DFT results

Crystal	Symmetry	System	Method	Remark	Theoretical band-gap energy [eV]	lab value
SrAu2SnS4	I222	-	BEEF-vdW	-	1.4	-
Sr2Ag2Ge(010) surface	C2/c	thickness t = 11.9 Å	HSEsol	-	0.0	-
Co4Pt3Ni	Immm	-	PBEsol+DMFT	-	0.0	-
BaAgBiSe3	P21/m	(010) surface, 4.3 Å film	HISS	-	2.6	-
CaRuGa2(100) surface	Pnma	thickness t = 11.0 Å	r2SCAN meta-GGA	-	0.0	-
SrAu2Ga2Sn	-	(11-20) film, about 9 Å thick, with Cu for the outermost Au	HSE06 hybrid DFT	-	0.0	-
Pd10ZnAg	C2/m	-	r2SCAN meta-GGA	-	0.0	-
InGa2P3(100) surface	C2/m	thickness t = 17.9 Å	DFT-LDA	-	0.4	-
NbCoAl	Pnma	(100) surface, 12.1 Å film	HSE06 hybrid DFT	-	0.0	-
La2Ni3Si2	C2/m	-	r²SCAN+rVV10	-	0.0	-
LaPd2Ga	R-3m	-	SCAN+rVV10	-	0.0	-
Sc2SbSe	Pnma	-	optB88-vdW	-	0.0	-
ZrTiMo2C4(010) surface	C2/m	thickness t = 7.7 Å	v2-sregTM	-	0.0	-
ScAgAs2	P4/nmm	-	OFR2	-	0.0	-
V4Ru4Ir5	I4/m	-	HSE06 hybrid DFT	-	0.0	-
MgPb2SSe2	P3m1	(11-20) surface, 10.2 Å film	HSE06 hybrid DFT	-	1.9	-
InMnF3	C2/m	-	r2SCAN meta-GGA	not the ground state; doubtful: two programs disagree under PBEsol	2.0	-
FrNaH2	P4/nmm	(100) surface, 18.0 Å film	HISS	-	3.7	-
MnAuCuAl(110) surface	F-43m	thickness t = 8.6 Å	DFT-LDA	-	0.0	-
Cs2CdTiO4	I-4	-	r²SCAN50+SOC	-	7.9	-
MgSbSe2Br	-	slab model of the (110) surface, ~11 Å thick, indexed on the ordered crystal's axes	HSE06 hybrid DFT	-	2.3	-
Sc2Ge2Se5	Cm	-	HISS	-	1.6	-
Ti3Ir	Fm-3m	(110) surface, 11.0 Å film	rev-vdW-DF2	-	0.0	bulk Ti3Ir (A15, Pm-3n): band gap = 0 eV (a metal, no gap)
Mg5Bi(10-10) surface	P-62m	thickness t = 9.6 Å	r2SCAN meta-GGA	-	0.0	-
Y3Sb2S	P-3m1	(10-10) surface, 10.8 Å film	HSE03	-	0.0	-
InGa5N6	C2	(100) surface, 4.9 Å film	TASK	-	2.1	-
Sc4CuAg3O8	Imm2	-	HSE06 hybrid DFT	-	3.2	-
PdNi5(11-20) surface	P-3m1	thickness t = 7.6 Å	r²SCAN+rVV10	-	0.0	-
O3-CoO2	-	2D form, 1L	PBEsol+DMFT	-	0.0	-
Ga5BAs6	Pm	-	DFT-LDA	-	0.3	-
Mg2STe	I-42d	-	TPSS	-	2.7	-
NbS2	P-6m2	sheet, 3 layers	HSE06+D3(BJ)	-	0.0	bulk NbS2 (P63/mmc): band gap = 0 eV (a metal, no gap)